DFT results

formula & symmetry & system & functional & remark & result & experiment \\
\hline
Hg₄TeSSe₂ & No. 6 & - & Stillinger-Weber (force field) & - & lowest zone-centre optic mode frequency (negative when imaginary) 43.17 cm^-1 & - \\
GeBi₂S₂Te₂ & - & isolated sheet, uniaxial ΔL/L0 = +1.6% along the in-plane direction orthogonal to a shortest lattice vector & DFT-r2SCAN & doubtful & ionization potential 5.78 eV & - \\
Na₂Ti₃Cl₈ & No. 160 & - & DFT-r2SCAN & - & lattice parameter along the a axis 6.891 angstrom; c-axis lattice parameter 20.31 angstrom; mass per unit volume 2.822 g cm⁻³; mean nearest-neighbour (NN) spacing 2.516 angstrom & a = 6.991, c = 20.311 Å (diffraction) \\
PtPdSi₂ & No. 11 & - & DFT-PBEsol & - & electronic density of states near the Fermi level (within about 0.2 eV) 0.235 states/eV per atom; Hill shear modulus 77.13 GPa; aggregate Young's modulus Y (VRH) 202.9 GPa & - \\
W2SSe3 & Pmn21 & -1.5% biaxial strain in the (001) plane & GFN1-xTB (tight binding) & - & directional harmonic mean hole mass ⟨1/mh*⟩⁻¹ 0.837 m_e; strain-induced change in total energy 5.549 meV/atom; average of the two in-plane principal stresses (tension taken as positive) -3.331 GPa & - \\
Zr₂TaNbN₄ & No. 187 & - & DFT-PBE & - & mean atomic volume 11.4 Å³ per atom & - \\
Zr₆Al₂CO & No. 12 & (001) biaxial strain, ε = -1.2% & SevenNet-0 (machine-learned potential) & - & mean atomic volume 17.5 Å³ per atom & - \\
HfAg₃ & No. 221 & keeping the HfRh₃ lattice & DFT-PBE & - & bulk modulus B0 270 GPa & - \\
Ba2AlTaO6 & P4/mmm & - & DFT-HSE06 & - & calculated minimum vertical band gap 2.588 eV & - \\
Heusler MoCo2Si & Fm-3m & - & DFT-PBEsol & - & enthalpy of formation -0.14 eV atom⁻¹ & - \\
H₁₂CrAs₄Cl₂I & No. 12 & - & LAK & doubtful: it includes the strain energy of another functional's geometry & enthalpy of formation -0.20 eV atom⁻¹ & - \\
trigonal selenium & - & - & LAK & - & lowest zone-centre optic mode frequency (negative when imaginary) 86.95 cm^-1 & - \\